First-principles data

DFT-PBEsol gives CuCr2O4 (Fd-3m) (remark: doubtful) a density of states within about 0.4 eV of the Fermi level of 0.514 states/eV per atom and a spin polarisation near the Fermi level of 98.23 %. MACE-MPA-0 (machine-learned potential) predicts that B2 NiSi (Pm-3m) has an energy relative to the Pnma structure of 228.6 meV/atom. optB88-vdW gives TiVGe<sub>2</sub>Si<sub>2</sub> (C2) a formation energy of -0.19 eV per atom. PBE+D3(BJ) predicts that PbSiAs2 (R3m) has a density of states within about 0.2 eV of the Fermi level of 0.145 states/eV per atom. DFT (LDA) predicts that zinc telluride (ZnTe) (P6<sub>3</sub>mc) (under uniaxial strain of -0.5% in the [0001] direction) has a volume of 27.9 Å³ per atom. Experimentally, unstrained ZnTe (F-43m) has a volume of 28.08 Å³/atom (diffraction). r2SCAN+rVV10 gives Co3Cu3Sn2 (Pmm2) a net magnetic moment of 0.54 μB per atom. DFT-r2SCAN predicts that antifluorite dirhodium phosphide has a volume of 13.9 Å³ per atom. When Rh2P (Fm-3m) is measured, the volume is 13.85 Å³/atom (diffraction). PBE+D3(BJ) predicts that SiSe2 (I-42d) has a density of 4.127 g/cm³, a mean distance to the nearest neighbour of 2.298 Å, a lattice constant a of 5.683 Å, a lattice constant c of 9.270 Å and a shortest distance from Si to another atom of 2.298 Å. Measurements on SiSe2 (Ibam) find a density of 3.65 g/cm³. PBE+U gives LiCoV<sub>3</sub>O<sub>8</sub> (C2/m) a largest spin moment on one atom of 2.680 μB. r2SCAN+rVV10 gives InCrO3 (Pna21) (+2.4% biaxial strain in the (100) plane) a largest spin moment on one atom of 2.895 μB. When unstrained InCrO3 (Pnma) is measured, the ordered moment is 2.5 μB (for Cr, 1.5 K, neutron powder diffraction). DFT (LDA) gives In<sub>3</sub>Sn (Cmmm) (-0.75% equibiaxial strain in (010)) a volume of 24.9 Å³ per atom. DFT-PBEsol gives IrPt<sub>3</sub>Si<sub>4</sub> (Pm) (under uniaxial strain of -3% in the [001] direction) a longest distance from Ir to its first shell of neighbours of 2.877 Å and a mean transverse strain of 1.029 %. DFT-PBE gives a sheet of SbVTe4 (+3% uniaxial strain in its plane, at right angles to a shortest lattice vector) a work function of 5.06 eV. r2SCAN+D3(BJ)-ATM predicts that BaAl<sub>2</sub>ZrO<sub>6</sub> (R32) has a formation energy of -3.20 eV per atom. DFT-PBEsol predicts that MgZnTe2 (R-3m) has a density of states within about 0.2 eV of the Fermi level of 0.278 states/eV per atom and a mean Fermi velocity of 4.468 10⁵ m/s. HSE06@PBE predicts that TaNbO5 (P21/m) has a computed band gap of 4.01 eV. vdW-DF-cx predicts that AuBr (P42/ncm) (-4.5% uniaxial strain along [100]) (remark: without LO-TO splitting) has a highest zone-center phonon frequency of 240 cm⁻¹. GFN1-xTB (tight binding) gives ordered In<sub>0.25</sub>Ga<sub>0.75</sub>P<sub>0.75</sub>As<sub>0.25</sub> (P3m1) a volume of 23.4 Å³ per atom. r2SCAN+D3(BJ) gives ordered WS<sub>0.75</sub>SeTe<sub>0.25</sub> (P3m1) a formation energy of -0.65 eV per atom. DFT-PBEsol gives IrRhCo<sub>2</sub> (R-3m) a net magnetic moment of 0.97 μB per atom. HSE06@PBE gives ordered Sn<sub>0.5</sub>Si<sub>0.25</sub>Ge<sub>0.25</sub>O<sub>2</sub> (I-4) a computed smallest direct gap of 3.401 eV. PET-OMat-S (machine-learned potential) predicts that NbNiCu<sub>2</sub> (F-43m) has a volume of 13.2 Å³ per atom. r2SCAN+D3(BJ) predicts that ordered K<sub>0.5</sub>Na<sub>0.5</sub>TaS<sub>3</sub> (P4/mmm) (external pressure of 2 GPa) (remark: doubtful) has a density of states within about 0.2 eV of the Fermi level of 0.259 states/eV per atom. GW (G0W0@PBE) predicts that MgZnSe2 (P3m1) (+1.6% biaxial strain in the (0001) plane) has a computed band gap of 2.75 eV. PET-OMat-S (machine-learned potential) gives alpha-LiAlO2 (R-3m) (+1% uniaxial strain along [0001], other dimensions held) (remark: doubtful: a control may not isolate what it is meant to, or may not be quite as described) an energy relative to the unstrained cell of 0.614 meV/atom and a uniaxial stress, positive in tension of 2.420 GPa. SevenNet-0 (machine-learned potential) gives ordered Zr<sub>0.5</sub>Ti<sub>0.5</sub>Ge<sub>0.5</sub>Si<sub>1.5</sub> (C2) a volume of 15.9 Å³ per atom. DFT-PBE predicts that barium iron tantalate (Ba<sub>2</sub>FeTaO<sub>6</sub>) (P4/mmm) has a lattice constant a of 4.028 Å, a lattice constant c of 8.481 Å, a density of 7.332 g/cm³ and a mean distance to the nearest neighbour of 2.159 Å. WC gives Al<sub>4</sub>PN<sub>3</sub> (Cm) (remark: doubtful: the gap is so narrow that the bands may be inverted) a mean electron effective mass of 0.26 electron masses. PET-MAD-S 1.6+D3(BJ) (machine-learned potential) gives silicon dioxide (SiO<sub>2</sub>) (I4/mcm) (remark: without LO-TO splitting) a highest zone-center phonon frequency of 1043 cm⁻¹. When SiO2 (P42/mnm) is measured, the highest zone-centre phonon is 966.2 cm⁻¹ (Raman). DFT (LDA) predicts that PbGeCSe (P3m1) has a volume of 19.2 Å³ per atom. DFT-PBE predicts that Co3PtTe4 (P2/m) has a density of states within about 0.2 eV of the Fermi level of 0.855 states/eV per atom, a spin polarisation near the Fermi level of -4.88 % and a largest spin moment on one atom of 0.708 μB. DFT-PBE gives SnGeSi<sub>4</sub>O<sub>12</sub> (C2) (-1% equibiaxial strain in (001)) an energy relative to the unstrained cell of 1.128 meV/atom and a mean in-plane stress, positive in tension of -0.921 GPa.